We ran DFT-PBE on the Al<sub>Pb</sub> defect (next to 2 S and 4 Se) in Pb<sub>2</sub>SSe [C2/m, #12] (12.5% Al substitution) and found that its theoretical largest E<sub>g</sub> near the Fermi energy is 0.576 eV and its theoretical highest occupied to lowest unoccupied eigenvalue gap is 0.000 eV. Experimentally, undoped PbS0.5Se0.5 (alloy, Fm-3m) has a band gap of 0.33 eV (300 K).
We ran mBJ on CuCrS2 [R3m] and found that its theoretical largest E<sub>g</sub> near the Fermi energy is 0.756 eV and its theoretical highest occupied to lowest unoccupied eigenvalue gap is 0.756 eV. In the lab, CuCrS2 (R3m) shows a band gap of 0.83 eV (nanostructure, UV-vis-NIR absorption).
When the neutral I<sub>i</sub> defect in γ-CuI [F-43m, #216] (32-site supercell) is calculated with GFN1-xTB (tight binding), the theoretical largest E<sub>g</sub> near the Fermi energy is 2.350 eV and the theoretical highest occupied to lowest unoccupied eigenvalue gap is 0.000 eV. In experiments on undoped CuI (F-43m), the band gap is 2.95 eV.
When the Ag<sub>Mn</sub> defect in galaxite (MnAl<sub>2</sub>O<sub>4</sub>) (1 of 8 replaced) is calculated with HSEsol, the theoretical largest E<sub>g</sub> near the Fermi energy is 3.882 eV, the theoretical highest occupied to lowest unoccupied eigenvalue gap is 0.432 eV, the total spin magnetic moment of the cell is 6 μB and the maximum site-projected spin moment is 4.493 μB.
We ran HSE06@PBE on MgZn<sub>3</sub>O<sub>4</sub> [Amm2, #38] and found that its theoretical largest E<sub>g</sub> near the Fermi energy is 2.986 eV and its theoretical highest occupied to lowest unoccupied eigenvalue gap is 2.986 eV. Measurements on Mg0.25Zn0.75O (alloy, wurtzite, P63mc) find a band gap of 3.8 eV (film, 300 K, optical absorption).
When gamma-Ge3N4 [Fd-3m] is calculated with HSE06@PBE, the theoretical largest E<sub>g</sub> near the Fermi energy is 3.106 eV and the theoretical highest occupied to lowest unoccupied eigenvalue gap is 3.106 eV.
When the Si<sub>Al</sub> defect (site 2 of 2) in InAl<sub>2</sub>P<sub>3</sub> [P3m1, #156] (1 of 8 replaced) is calculated with B3LYP, the theoretical largest E<sub>g</sub> near the Fermi energy is 1.279 eV and the theoretical highest occupied to lowest unoccupied eigenvalue gap is 0.000 eV.
When InGa3Te2Se2 [P3m1] is calculated with HSE06@PBE, the theoretical largest E<sub>g</sub> near the Fermi energy is 0.401 eV and the theoretical highest occupied to lowest unoccupied eigenvalue gap is 0.401 eV.
We ran DFT-HSE06 on the neutral V<sub>Si</sub> defect (site 1 of 3) in Ge<sub>3</sub>Si<sub>3</sub>N<sub>8</sub> [Pm, #6] (28-site supercell) and found that its theoretical largest E<sub>g</sub> near the Fermi energy is 1.679 eV, its theoretical highest occupied to lowest unoccupied eigenvalue gap is 1.111 eV, its total spin magnetic moment of the cell is 4 μB and its maximum site-projected spin moment is 0.627 μB.
When GeSiO<sub>4</sub> [I-4, #82] is calculated with HSE06@PBE, the theoretical largest E<sub>g</sub> near the Fermi energy is 6.521 eV and the theoretical highest occupied to lowest unoccupied eigenvalue gap is 6.521 eV.
We ran DFT (LDA) on GeSi<sub>3</sub> [P3m1, #156] ((0001) biaxial strain, ε<sub>∥</sub> = -1.5%) (remark: doubtful) and found that its theoretical largest E<sub>g</sub> near the Fermi energy is 0.341 eV and its theoretical highest occupied to lowest unoccupied eigenvalue gap is 0.341 eV.
We ran vdW-DF-cx on the Bi<sub>Ge</sub> defect (site 5 of 5) in SiGe [Cm, #8] (1 of 15 replaced) and found that its theoretical largest E<sub>g</sub> near the Fermi energy is 0.313 eV and its theoretical highest occupied to lowest unoccupied eigenvalue gap is 0.000 eV. Experiment gives Si0.5Ge0.5 (alloy, amorphous) an optical gap of 1.45 eV (film, hydrogenated a-Si,Ge:H, about 50 at.% Ge, glow discharge, Tauc plot).
When the neutral V<sub>Ba</sub> defect in rhombohedral BaTiO<sub>3</sub> (35-atom supercell at -1.6% (0001) epitaxial strain) is calculated with DFT-PBEsol, the theoretical largest E<sub>g</sub> near the Fermi energy is 2.356 eV and the theoretical highest occupied to lowest unoccupied eigenvalue gap is 0.000 eV. As measured, undoped BaTiO3 (tetragonal, P4mm) has a band gap of 3.3 eV.
We ran DFT-r2SCAN on the S<sub>As</sub> defect (site 3 of 3) in Al<sub>2</sub>AsSb [P1, #1] (1 of 6 replaced) and found that its theoretical largest E<sub>g</sub> near the Fermi energy is 0.334 eV and its theoretical highest occupied to lowest unoccupied eigenvalue gap is 0.000 eV.
We ran DFT-PBE on a neutral N vacancy (next to 6 Sc) in Sc3InN4 [C2/m] (32-atom cell) and found that its theoretical largest E<sub>g</sub> near the Fermi energy is 0.626 eV and its theoretical highest occupied to lowest unoccupied eigenvalue gap is 0.000 eV.
We ran optB86b-vdW on CdZnSSe [P3m1, #156] and found that its theoretical largest E<sub>g</sub> near the Fermi energy is 0.503 eV and its theoretical highest occupied to lowest unoccupied eigenvalue gap is 0.503 eV. When Cd0.5Zn0.5S0.5Se0.5 (wurtzite, P63mc) is measured, the band gap is 2.43 eV (film, 300 K, optical transmission).
We ran DFT-HSE06 on the As<sub>S</sub> defect in hexagonal CdS (1 of 18 replaced) and found that its theoretical largest E<sub>g</sub> near the Fermi energy is 1.000 eV, its theoretical highest occupied to lowest unoccupied eigenvalue gap is 0.558 eV, its total spin magnetic moment of the cell is 1 μB and its maximum site-projected spin moment is 0.279 μB. Experimentally, undoped CdS (P63mc) has a band gap of 2.42 eV.
We ran DFT-PBE on CsNbWO<sub>6</sub> [Imma, #74] and found that its theoretical largest E<sub>g</sub> near the Fermi energy is 2.713 eV and its theoretical highest occupied to lowest unoccupied eigenvalue gap is 2.713 eV. When CsNbWO6 (alloy, Fd-3m) is measured, the band gap is 3.5 eV (diffuse reflectance).
We ran DFT-HSE06 on B substituting for C (site 2 of 3) in SnC [P63mc] (1 in 24) (remark: doubtful) and found that its theoretical largest E<sub>g</sub> near the Fermi energy is 1.354 eV, its total spin magnetic moment of the cell is 0.000 μB and its maximum site-projected spin moment is 0.000 μB.
When a neutral Al vacancy in AlTaO4 [C2/m] (36-atom cell) is calculated with DFT-r2SCAN, the theoretical largest E<sub>g</sub> near the Fermi energy is 3.147 eV and the theoretical highest occupied to lowest unoccupied eigenvalue gap is 0.573 eV.
When the neutral Zr<sub>Hf</sub> defect (site 1 of 2) in Hf<sub>3</sub>ZrO<sub>8</sub> [I-42m, #121] (24-site supercell) is calculated with HSE06@PBE, the theoretical largest E<sub>g</sub> near the Fermi energy is 6.335 eV and the theoretical highest occupied to lowest unoccupied eigenvalue gap is 6.335 eV.
When the C<sub>Ge</sub> defect (next to 2 Si and 2 Sn) in SnSi<sub>2</sub>Ge<sub>3</sub> [I-4m2, #119] (+1% (001) epitaxial strain, dopant fraction 1/15) is calculated with HSE06@PBE, the theoretical largest E<sub>g</sub> near the Fermi energy is 0.475 eV and the theoretical highest occupied to lowest unoccupied eigenvalue gap is 0.475 eV.
When the neutral V<sub>O</sub> defect (next to 2 Hf) in Pb<sub>2</sub>HfTiO<sub>6</sub> [Pm, #6] (30-site supercell) is calculated with DFT-HSE06, the theoretical largest E<sub>g</sub> near the Fermi energy is 1.804 eV and the theoretical highest occupied to lowest unoccupied eigenvalue gap is 1.487 eV.
When the F<sub>O</sub> defect (site 1 of 2) in Mg<sub>2</sub>SiO<sub>4</sub> [P-3m1, #164] (1 of 24 replaced) is calculated with PBEsol+D3(BJ), the theoretical largest E<sub>g</sub> near the Fermi energy is 3.002 eV and the theoretical highest occupied to lowest unoccupied eigenvalue gap is 0.641 eV. When undoped Mg2SiO4 (forsterite, Pnma) is measured, the band gap is 8.7 eV (300 K, normal-incidence specular reflectance).